Crystal & Symmetry & Case & Functional & Remark & Result & measured \\
\hline
ordered AlP0.5As0.5 & No. 115 & - & DFT-LDA & - & energy relative to the P3m1 structure -1.78 meV/atom & - \\
GeSc2Se2Te2 & No. 119 & - & PET-OMAD-S (machine-learned potential) & - & volume 25.6 Å³ per atom & - \\
ordered MnS0.5Te0.5 & No. 8 & - & PET-OMat-S (machine-learned potential) & - & formation energy -0.27 eV per atom & - \\
rock-salt ZnTe & Fm-3m & - & DFT (PBEsol) & without LO-TO splitting & highest zone-center phonon frequency 102 cm⁻¹ & ZnTe (zinc blende, F-43m): highest zone-centre phonon 177 cm⁻¹ (single crystal, 300 K, off-resonance Raman) \\
zinc-blende Si0.5Ge0.5 & - & - & PBE+rVV10L & without LO-TO splitting & highest zone-center phonon frequency 402 cm⁻¹ & Si0.5Ge0.5 (diamond-type random alloy, Fd-3m): highest zone-centre phonon 490 cm⁻¹ (film, 300 K, Raman scattering) \\
FePtMn2 & No. 216 & - & SevenNet-0 (machine-learned potential) & without LO-TO splitting & highest zone-center phonon frequency 212 cm⁻¹ & - \\
CoAl6 & No. 139 & - & PET-OMat-S (machine-learned potential) & - & formation energy -0.16 eV per atom & - \\
Hf3Zr3Al6C10 & P-3m1 & -3% uniaxial strain along [0001] & DFT (PBEsol) & - & volume 11.7 Å³ per atom & - \\
MoPt & P-6m2 & -3% biaxial strain in the (0001) plane, other dimensions held & PET-OMat-S (machine-learned potential) & - & lowest optical phonon at the zone centre (negative if imaginary) 152.8 cm⁻¹ & - \\
rock-salt BaS & Fm-3m & +1% biaxial strain in the (001) plane & DFT (PBE) & - & theoretical smallest direct gap 2.291 eV & unstrained BaS (NaCl structure, Fm-3m): smallest direct gap 3.94 eV (2 K, at X) \\
SnGeSiN4 & No. 6 & [100] axis strained uniaxially by -0.5% & DFT (PBEsol) & doubtful & hole mass (harmonic mean over directions) 3.326 m_e & - \\
WV3O8 & No. 12 & - & HSE06 hybrid DFT & - & net magnetic moment 0.42 μB per atom & - \\
WPtS2Se2 & - & nanosheet & DFT (PBEsol) & - & mean distance to the nearest neighbour 2.440 Å; height between the outermost atoms 2.941 Å; lattice constant a 3.403 Å; lattice constant b 6.349 Å; mean distance from the W site to its 6 nearest neighbours 2.452 Å & - \\
germanium monosulfide (GeS) & - & nanosheet, uniaxially strained by +1.5% along a shortest lattice vector, transverse dimensions unchanged & revPBE+SOC & - & ionization potential 5.06 eV & - \\
RbNbO3 & Pm-3m & - & r2SCAN meta-GGA & - & mean electron effective mass 0.42 electron masses & - \\
Cd2PI & No. 156 & - & DFT-LDA & - & volume 29.6 Å³ per atom & - \\
AgIn & No. 156 & uniaxial ε_[0001] = +1.6%, ε⊥ = 0 & r2SCAN meta-GGA & - & mean Fermi velocity 9.799 10⁵ m/s; energy relative to the unstrained cell 1.912 meV/atom; uniaxial stress, positive in tension 1.495 GPa & - \\
hafnium ditelluride (HfTe2) & No. 164 & - & PBE+D3(BJ) & - & volume 28.6 Å³ per atom & - \\
CdZnSnO4 & Pmc21 & at 4 GPa & PW91 & - & volume 12.0 Å³ per atom & - \\
indium monosulfide (InS) & No. 194 & - & r2SCAN+D3(BJ) & - & formation energy -0.76 eV per atom & InS (Pnnm): formation enthalpy -138.1 kJ/mol (298.15 K) \\
TiMoRu2 & No. 123 & using the TiNbRu2 cell parameters & DFT (PBE) & - & density of states within about 0.2 eV of the Fermi level 0.870 states/eV per atom; mean Fermi velocity 3.407 10⁵ m/s & - \\
CSi3 & No. 156 & [0001] axis strained uniaxially by +1% & DFT (PBEsol) & - & volume 14.4 Å³ per atom & - \\
Fe2Co3Ni3 & P-4m2 & - & revPBE & - & density of states within about 0.2 eV of the Fermi level 0.700 states/eV per atom; spin polarisation near the Fermi level -56.83 %; largest spin moment on one atom 2.871 μB & - \\
TaAg3 & Pm-3m & on the lattice of TaIr3 & DFT (PBE) & - & density of states within about 0.2 eV of the Fermi level 1.629 states/eV per atom; mean Fermi velocity 2.229 10⁵ m/s & - \\